First-principles data

With vdW-DF2, we obtain for a nanosheet of FeAlP2S6 (remark: doubtful) an E_vac − E_F of 4.59 eV.
Calculations on a nanosheet of ordered InSe0.75S0.25 (space group Cm) (1 layer) with DFT-LDA yield an electron affinity χ of 4.56 eV.
Calculations on neutral Li in an interstitial position (Li_i) in GaInS3 (space group R32) (30-atom cell, from the pure elements) with optB88-vdW (remark: doubtful: it includes the strain energy of another functional's geometry) yield a formation enthalpy of -1.28 eV.
With DFT (PBEsol), we obtain for SiC (space group Cmc2_1) (under +2% of biaxial strain in the (11-20) plane) a unit cell dimension a of 3.061 angstrom, a b of 5.441 angstrom and a c of 10.28 angstrom.
Calculations on a (010)-oriented NiPt5Ge3Si surface (space group Amm2) (6.9 Å film) with r2SCAN meta-GGA yield a theoretical VBM–CBM gap of 0.00 eV.
Calculations on a (100)-oriented RbO surface (space group Immm) (8.3 Å film) with DFT (PBEsol) yield a surface energy per unit area of 0.41 J/m2.
Experimentally, CoSi2 (Fm-3m) has a volume of 12.87 Å³/atom (diffraction). Calculations on CaF2-type CoSi2 with SevenNet-0 (machine-learned potential) yield a cell volume per atom of 12.9 Å³ per atom.
Calculations on a neutral P interstitial in InGaPAs (space group Cm) (36-atom cell) with DFT (PBE) yield a net spin magnetisation per cell of 0.973 μB and a largest local spin magnetic moment μ_spin of 0.148 μB.
With DFT (PBEsol), we obtain for MgSc3 (space group Imm2) a cell volume per atom of 23.2 Å³ per atom.
With PBE+D3, we obtain for a nanosheet of In3Sb3SeS5Te3 (remark: doubtful) an electron affinity χ of 5.17 eV.
With DFT (PBEsol), we obtain for a (001)-oriented tetragonal PdF2 surface (6.9 Å film) a DOS within ~0.2 eV of E_F of 0.890 states/eV per atom.
Calculations on the (100) surface of SnGe2 (space group C2/m) (18.9 Å film, hydrogen-capped) with DFT (PBEsol) yield a slab thickness between the outermost non-H nuclei of 16.65 angstrom and a smallest separation between two non-hydrogen atoms of 2.445 angstrom.
With DFT (PBEsol), we obtain for a neutral C-on-N antisite (C_N) in WNbCN (space group Pmm2) (32-atom cell, from the pure elements) a formation enthalpy of 1.36 eV.
Experimentally, bulk Cs2O (R-3m) has a band gap of 2.0 eV. Calculations on a (11-20)-oriented anti-CdCl2-type Cs2O surface (8.2 Å film) with r2SCAN meta-GGA yield a theoretical VBM–CBM gap of 1.05 eV.
Calculations on RbReN2F2 (space group C2/c) with revTPSS (remark: doubtful) yield a m_h* (harmonic average over directions) of 0.520 mₑ.
Calculations on neutral interstitial Te (Te_i) in ordered Cd0.25Hg0.75Te (space group Pmm2) (32-atom cell, from the pure elements) with PET-OMAD-S (machine-learned potential) yield a formation enthalpy of 1.19 eV.
Experimentally, AgCa (Cmcm) has a volume of 27.05 Å³/atom (diffraction). With PET-OMat-S (machine-learned potential), we obtain for AgCa (space group Cmcm) a cell volume per atom of 27.4 Å³ per atom.
Calculations on a nanosheet of MoSTe (space group P-3m1) (5 layers) with PBE+D3(BJ) yield a cleaving energy of 0.60 J/m2.
Calculations on InGaAl2N4 (space group Pm) with rSCAN yield a formation energy referenced to the Pmn21 phases of InAlN2 and GaAlN2 of 23.27 meV/atom.
With DFT (PBEsol), we obtain for S on the N site (S_N) in Zr3CN (space group R3c) (1 in 6) a unit cell dimension a of 5.708 angstrom, a c of 15.94 angstrom, a mean dopant–neighbour distance over the 6 closest atoms of 2.460 angstrom and a volumetric strain based on volume per atom of 2.719 %.
Calculations on a (10-10)-oriented Cu3Mg2Si surface (space group P6_3/mmc) (12.9 Å film) with r2SCAN meta-GGA yield an E_vac − E_F of 4.03 eV.
With MACE-MPA-0+D3(BJ) (machine-learned potential), we obtain for Na3K3Sb2O8 (space group P2) an incompressibility of 60 GPa.
With DFT (PBEsol), we obtain for Al2LiNaO4 (space group C2/m) a theoretical lowest direct band-gap energy E_dir of 5.586 eV.
Calculations on a (110)-oriented B2 MnNi surface (4.1 Å film) with r2SCAN meta-GGA (remark: doubtful: it includes the strain energy of another functional's geometry) yield a surface energy per unit area of 1.97 J/m2.